{"compound": "Ta2Nb4As3Bi3", "space_group": "Cm", "system": "+3% biaxial strain in the (100) plane, other dimensions held", "method": "r2SCAN", "mean density of states in a window of roughly ±0.4 eV centred on E_F [states/eV per atom]": 0.459, "strain energy [meV/atom]": 35.95, "average in-plane stress (tensile positive) [GPa]": 8.930}
{"compound": "CoIn2", "space_group": "Fddd", "system": "+0.75% uniaxial strain along [001]", "method": "r2SCAN", "cell volume per atom [Å³/atom]": 18.1, "observed": "unstrained CoIn2 (Fddd): volume = 18.46 Å³/atom (diffraction)"}
{"compound": "Cr₃As", "space_group": "Pm-3n", "method": "rSCAN", "calculated E_gap [eV]": 0.00}
{"compound": "SrCaZnP₂", "space_group": "Cmc2₁", "method": "GLLB-SC", "harmonic average of the effective mass of holes over crystal directions [m_e]": 0.423}
{"compound": "URh₂Si₂", "space_group": "Fmmm", "method": "PBEsol", "cell parameter a [Å]": 5.611, "b lattice parameter [Å]": 5.615, "lattice parameter c [Å]": 9.983, "crystal density [g/cm3]": 10.56, "mean NN distance [Å]": 2.493, "d_min(Si–first shell) [Å]": 2.323}
{"compound": "W", "space_group": "Fd-3m", "system": "+1.5% isotropic strain within the (001) plane", "method": "EAM (force field)", "strain energy [meV/atom]": 18.94, "average in-plane stress (tensile positive) [GPa]": 11.19}
{"compound": "C₇H₈N₄S", "space_group": "P2₁", "method": "r²SCAN+rVV10", "harmonic average of the effective mass of holes over crystal directions [m_e]": 3.573}
{"compound": "NiOF₃", "space_group": "C2/m", "system": "-1.6% axial strain in the [010] direction", "method": "r2SCAN", "largest single-site spin moment (m_max) [μ_B]": 2.045}
{"compound": "SnPt₃Te₈", "space_group": "C2/m", "method": "r²SCAN+rVV10", "remark": "doubtful: it includes the strain energy of another functional's geometry", "formation energy [eV/atom]": -0.37}
{"compound": "C₉H₆FeO₈", "space_group": "P-1", "system": "P = 1.5 GPa", "method": "r²SCAN+D3(BJ)", "lowest optical phonon frequency at Γ (imaginary shown as negative) [cm-1]": 42.73}
{"compound": "Sr₄MgZnSb₄", "space_group": "Cm", "system": "under biaxial strain of +1.5% in the (001) plane, other dimensions fixed", "method": "r2SCAN", "electron effective mass [m_e]": 0.31}
{"compound": "MnCo₃", "space_group": "P4/mmm", "method": "r2SCAN", "mean density of states in a window of roughly ±0.2 eV centred on E_F [states/eV per atom]": 0.823, "spin polarization near E_F [%]": -49.54, "largest single-site spin moment (m_max) [μ_B]": 3.382, "observed": "Co0.75Mn0.25 (alloy, Fm-3m): ordered moment = 0.6 μB (for Co, average moment)"}